We ran r2SCAN+rVV10 on rhombohedral BaHf(BO₃)₂ (R-3) and found that its crystal density is 5.61 g/cm^3, its E_compound − E_competing phases is -14 meV per atom and its crystal binding energy relative to isolated atoms is 7.11 eV atom⁻¹.

We ran HSE06 on lone Zr in HfO2, 6 nm on 1.25 nm of SiO2 and found that its binding energy E_bind is 0.000 eV.

We ran r2SCAN+rVV10 on cubic TlBa₂TaO₆ (Fm-3m) and found that its crystal density is 8.47 g/cm^3, its E_compound − E_competing phases is -40 meV per atom and its crystal binding energy relative to isolated atoms is 5.97 eV atom⁻¹.

We ran r2SCAN+rVV10 on cubic BaSrPt (331) (F-43m) and found that its γ_surf is 0.57 J/m².

We ran r2SCAN on tetragonal YRh₂Ge₂ (I4/mmm) and found that its volume per atom is 17.4 Å3/atom. Experiment gives it a volume of 17.18 Å³/atom (diffraction).

When Ac2Cu2In (P4/mbm) is calculated with r2SCAN, the crystal density is 8.61 g/cm^3, the E_compound − E_competing phases is 36 meV per atom, the crystal binding energy relative to isolated atoms is 3.76 eV atom⁻¹ and the DOS at E_F is 0.64 per eV per atom.

We ran r2SCAN on anti-K2NiF4-type Ca₄P₂O and found that its crystal density is 2.62 g/cm^3.

When rhombohedral KH₃F₄ (R-3c) is calculated with r2SCAN+rVV10, the volume per atom is 11.1 Å3/atom. As measured, KH3F4 (R-3c) has a volume of 11.86 Å³/atom (diffraction).

When rhombohedral LiTlO₂ (10-14) (R-3m) is calculated with r2SCAN+rVV10, the γ_surf is 0.67 J/m².

When the (101) surface of HgInAs2 (I-42d) is calculated with PBE, the γ_surf is 0.13 J/m².

When ErOsSi (P4/nmm) is calculated with r2SCAN, the volume per atom is 18.9 Å3/atom.

We ran HSE06 on YOF (R-3m) and found that its calculated min. direct gap is 6.76 eV. Measurements on it find a band gap of 7.2 eV (powder).

When SiC: 4H-SiC with 3 C and 1 H added, and 1 Si removed, in charge state +1, structure e616f9 is calculated with r2SCAN, the ΔE vs. initial structure is -1.23 eV.

We ran drift-diffusion with the PBEsol/HSE06 barrier on TiC metal gate on 2.9 nm of HfO₂ over a 0.4 nm SiO₂ interfacial layer (3 N introduced into the oxygen plane, 4 Ga into the contact plane, 3 B into the second plane) and found that its threshold voltage (Vt) is 0.406 V and its areal carrier density in the channel is 4.57 10¹²/cm².

We ran HSE06 on double perovskite Cs₂NaBiBr₆ and found that its calculated band gap is 3.87 eV.

We ran r2SCAN on Mg5Co (P63/mmc) and found that its net spin moment is 0.00 Bohr magnetons per atom.

We ran r2SCAN+rVV10 on the (001) surface of BaTh3Ir2Pt2 (Pmmn) and found that its E_vac − E_F is 2.37 eV.

We ran r2SCAN on M'-LuTaO₄ (P2/c) and found that its crystal density is 9.77 g/cm^3, its E_compound − E_competing phases is -64 meV per atom and its crystal binding energy relative to isolated atoms is 7.47 eV atom⁻¹. Experimentally, LuTaO4 (phase not stated) has a density of 9.75 g/cm³.

When orthorhombic SrCoN (110) (Cmcm) is calculated with PET-MAD (on structures that it relaxed, not DFT), the MLIP activation barrier E_a for NH₃ dissociation from the gas phase at MLIP-optimized geometries is 0.00 eV and the activation energy for NH₃* dissociation (ML potential energies and geometries) is 0.51 eV.

We ran r2SCAN on orthorhombic PrNiH₃ (Cmcm) and found that its heat of formation is -0.48 eV atom⁻¹.

We ran r2SCAN+rVV10 on tetragonal Ba₂NbO₄ (I4/mmm) and found that its crystal density is 6.43 g/cm^3, its E_compound − E_competing phases is 3 meV per atom, its crystal binding energy relative to isolated atoms is 6.32 eV atom⁻¹ and its DOS at E_F is 0.29 per eV per atom.

We ran r2SCAN+rVV10 on CeAuSb (P63/mmc) and found that its heat of formation is -0.90 eV atom⁻¹.

When trigonal CsLaSeS (P3m1) is calculated with HSE06, the calculated min. direct gap is 3.47 eV.

When tetragonal Ni₂B₂O (I4/mmm) is calculated with PBE, the crystal density is 4.49 g/cm^3, the crystal binding energy relative to isolated atoms is 5.68 eV atom⁻¹ and the DOS at E_F is 0.09 per eV per atom.